DFT results

We ran HSE on Al2TiO5 (aluminum titanate) in Pnnm, No. 58 (+1% biaxial strain in the (010) plane) and found that its computed minimum direct band gap is 5.612 eV, its strain energy is 1.931 meV per atom and its average in-plane stress (tensile positive) is 2.870 GPa.

We ran HSE on AlPTe2Se2 in P1, No. 1 and found that its density is 4.226 g/cc, its mean nearest-neighbour distance is 2.335 angstrom, its lattice constant a is 6.168 angstrom, its unit-cell edge length b is 6.204 angstrom, its cell parameter along the c axis is 6.334 angstrom and its mean distance d_avg of the 2 nearest atoms from the Te site is 2.550 angstrom.

We ran PET-OMat-S (machine-learned potential) on MgZn4SSe4 in I-4m2, No. 119 (on the lattice of CdZn4SSe4) and found that its polycrystalline shear modulus in the Voigt-Reuss-Hill approximation is 25.04 GPa, its E_VRH is 64.40 GPa, its C11 is 90.47 GPa, its C12 is 20.10 GPa, its C13 is 39.07 GPa and its C33 is 73.65 GPa.

We ran MACE-MPA-0 (machine-learned potential) on tungsten germanide (W5Ge3) in I4/mcm, No. 140 (-3% biaxial strain in the (001) plane, other dimensions held) and found that its strain energy is 72.03 meV per atom and its average in-plane stress (tensile positive) is -29.53 GPa.

When intermetallic V2Co3Pd in C2, No. 5 is calculated with GGA-PBEsol, the atomic volume is 12 A^3/atom.

We ran MACE-MPA-0 (machine-learned potential) on nickel copper fluoride (NiCuF6) in R-3, No. 148 and found that its polycrystalline shear modulus in the Voigt-Reuss-Hill approximation is 38.03 GPa, its E_VRH is 83.41 GPa, its C11 is 75.13 GPa, its C12 is -7.74 GPa, its C13 is 23.98 GPa and its C33 is 96.76 GPa.

We ran r²SCAN on magnesium mercury zinc telluride (MgHg2Zn2Te5) in C222, No. 21 and found that its direction-averaged hole mass m_h (harmonic mean) is 0.187 mₑ and its energy per atom referenced to the I-4m2 atomic arrangement is 0.832 meV per atom.

When MgB2Se4 in I4/m is calculated with r²SCAN, the enthalpy of formation is -0.4 eV/atom.

When CdHg2ZnS4 in Ama2 is calculated with GGA-PBEsol (remark: doubtful: the gap is so narrow that the bands may be inverted), the CBM effective mass is 0.04 mₑ.

We ran HSE12s on TiVCSi in P-3m1, No. 164 (-1.6% uniaxial strain along [0001]) and found that its computed band gap E_g is 0.0 eV.

We ran AM05 on AuSbO2 in R-3m, No. 166 (remark: without LO-TO splitting) and found that its highest optical phonon frequency at Γ is 575 cm-1.

When YCu in Cmcm is calculated with AM05, the average DOS within approximately ±0.2 eV of the Fermi level is 0.842 states/eV per atom and the mean magnitude of the group velocity on the Fermi surface is 3.103 10⁵ m/s.

When Lu2Cu2SrPbS6 in Amm2 is calculated with HSE, the largest Sr–ligand distance in the first coordination shell is 3.085 angstrom.

When tantalum cobalt sulfide (TaCoS2) in P2_1/c, No. 14 (at 6 GPa) is calculated with r²SCAN+D3(BJ), the average DOS within approximately ±0.4 eV of the Fermi level is 0.462 states/eV per atom, the spin polarization near the Fermi level is -44.65 % and the maximum site-projected spin moment is 1.011 μB.

We ran HSE06+D3 on carbon tetrafluoride phase II (+1.5% biaxial strain in the (001) plane) and found that its lattice constant a is 8.646 angstrom, its unit-cell edge length b is 4.368 angstrom, its cell parameter along the c axis is 8.387 angstrom, its density is 2.136 g/cc, its mean nearest-neighbour distance is 1.326 angstrom and its minimum distance from C to its nearest neighbors is 1.325 angstrom. Experimentally, CF4 (C2/c) has a = 8.435, b = 4.32, c = 8.48 Å (diffraction, on the paper's own axes).

We ran HSE on Ge8Bi2AsP3 in Pm and found that its average DOS within approximately ±0.4 eV of the Fermi level is 0.291 states/eV per atom.

We ran rev-vdW-DF2 on BF2 in P2_1/c, No. 14 and found that its median photon energy of the optical transitions is 12.73 eV.

We ran HSE on Li2MoF6 (lithium hexafluoromolybdate(IV)) in P312, No. 149 (-1.5% biaxial strain in the (0001) plane) and found that its maximum site-projected spin moment is 1.724 μB.

We ran OFR2 on intermetallic TaAl2 in Pnma, No. 62 and found that its average DOS within approximately ±0.4 eV of the Fermi level is 0.391 states/eV per atom.

When InB3P3As in Cm, No. 8 is calculated with HSE12s, the computed minimum direct band gap is 0.825 eV.

We ran rev-vdW-DF2 on tungsten tin sulfide (WSnS4) in P-6m2, No. 187 and found that its lowest ω_opt(Γ) (< 0 if imaginary) is 30.54 cm-1.

When intermetallic Pd5Cu4 in I4/mmm, No. 139 (-1% biaxial strain in the (100) plane) is calculated with EAM (force field), the strain energy is 1.902 meV per atom and the average in-plane stress (tensile positive) is -2.233 GPa.

When La2Rh4FeAs3 in P-4m2 is calculated with PET-OMat-S (machine-learned potential), the C44 is 61.71 GPa, the Hill-averaged Poisson ratio is 0.327, the polycrystalline longitudinal elastic wave velocity v_l is 4.806 km s⁻¹, the v_t (polycrystal) is 2.440 km s⁻¹ and the θ_D from elastic constants is 308.0 K.

We ran PET-OMat-S (machine-learned potential) on AgIn2PSe2 in I-4m2, No. 119 (remark: without LO-TO splitting) and found that its highest optical phonon frequency at Γ is 294 cm-1.